Computed values

MS-B86bl predicts that monoclinic CoNiC2 (Pm, #6) has an average volume per atom of 8 Å3/atom.
DFT (PBEsol) gives orthorhombic In$_3$Al$_3$P$_2$N$_3$Sb (Pmm2) (biaxially strained by +1% in the (100) plane) an average volume per atom of 18 Å3/atom.
DFT (r2SCAN) predicts that Pb2SnCdTe4 (R3m) (R3m order with 10% unlike pairs) has an average volume per atom of 32 Å3/atom.
SevenNet-0 (machine-learned potential) gives CoFe7B4 (Amm2) (at 9 GPa) an average volume per atom of 9 Å3/atom.
DFT (PBEsol) gives BaPbScNbO6 (R3) an average volume per atom of 14 Å3/atom.
DFT (r2SCAN) gives orthorhombic intermetallic HfIrAg (Cmcm) an average volume per atom of 18 Å3/atom.
r²SCAN+rVV10 predicts that ZrMo4Se10 (P-3m1) has an average volume per atom of 21 Å3/atom.
DFT (PBEsol) predicts that FeTi2S4 (C2/m) (at 2 GPa) has an average volume per atom of 14 Å3/atom.
DFT (PBEsol) gives Lu2Ru2O7 (Fd-3m) (remark: doubtful) an average volume per atom of 11 Å3/atom.
DFT (r2SCAN) predicts that Li3MgGa4 (P-4m2) has an average volume per atom of 16 Å3/atom.
DFT (r2SCAN) gives hexagonal intermetallic SrAg$_2$Al$_3$ (P6/mmm) an average volume per atom of 20 Å3/atom.
PET-OMat-S (machine-learned potential) predicts that D019 InTi$_3$ has an average volume per atom of 18 Å3/atom.
OFR2 gives tetragonal intermetallic TiPd$_2$ (I4/mmm) an average volume per atom of 15 Å3/atom.
hybrid DFT (HSE06) predicts that orthorhombic intermetallic MnIrNiAl (Pmmm) (remark: doubtful: it relaxed to a cell whose proportions differ from the given one's by over 8%) has an average volume per atom of 13 Å3/atom.
hybrid DFT (HSE06) gives monoclinic HfIn$_2$Br$_2$I$_4$ (C2/m) an average volume per atom of 40 Å3/atom.
rVV10 gives C4H20B4F2N2O6 (P-1) (at 3 GPa) an average volume per atom of 7 Å3/atom.
DFT (PBEsol) gives Cd3GeS3Te (Amm2) (-1.5% biaxial strain in the (001) plane) an average volume per atom of 25 Å3/atom.
PET-OMat-S (machine-learned potential) predicts that La2Zn2Cu (C2/m) has an average volume per atom of 24 Å3/atom.
DFT (PBEsol) gives monoclinic PbLa$_4$AsTe$_2$ (P2/m) an average volume per atom of 32 Å3/atom.
PBE+U gives Pb2CdV6O18 (R3m) an average volume per atom of 13 Å3/atom.
DFT (PBEsol) gives cubic tantalum (Pm-3n) an average volume per atom of 18 Å3/atom. In the lab, Ta (P-421m) shows a volume of 18.44 Å³/atom (295 K, diffraction).
r²SCANh gives Ag2HfSO6 (Fm-3m) an average volume per atom of 10 Å3/atom.
DFT (r2SCAN) predicts that rhombohedral titanium aluminum nitride TiAlN$_2$ (R-3m) has an average volume per atom of 9 Å3/atom.
OFR2 predicts that cubic intermetallic MoPd (Pm-3m) has an average volume per atom of 15 Å3/atom.
DFT (PBEsol) predicts that monoclinic SnSi$_5$N$_8$ (Pm) has an average volume per atom of 11 Å3/atom.
PET-MAD-S 1.6 (machine-learned potential) predicts that SrSiCl6 (Fm-3m) has an average volume per atom of 33 Å3/atom.
DFT (r2SCAN) predicts that tetragonal cobalt gold nickel silicide CoAu$_2$Ni$_3$Si$_6$ (P4mm) has an average volume per atom of 13 Å3/atom.
SevenNet-0+D3(BJ) (machine-learned potential) predicts that orthorhombic TiBa$_2$OS$_3$ (Immm) has an average volume per atom of 22 Å3/atom.
MACE-MPA-0 (machine-learned potential) gives tetragonal intermetallic Mn$_7$Ni (I4/mmm) (remark: not the ground state) an average volume per atom of 11 Å3/atom.
hybrid DFT (HSE06) predicts that tetragonal intermetallic Ag$_6$HgGa (P4/mmm) has an average volume per atom of 18 Å3/atom.
hybrid DFT (HSE06) predicts that β-zinc pyrovanadate (biaxially strained by -3% in the (001) plane) has an average volume per atom of 12 Å3/atom. Experimentally, unstrained Zn2V2O7 (C2/m) has a volume of 12.71 Å³/atom (diffraction).
DFT (PBEsol) gives orthorhombic cadmium zinc oxide CdZn$_4$O$_5$ (Immm) (+1.5% uniaxial deformation along [010]) an average volume per atom of 11 Å3/atom.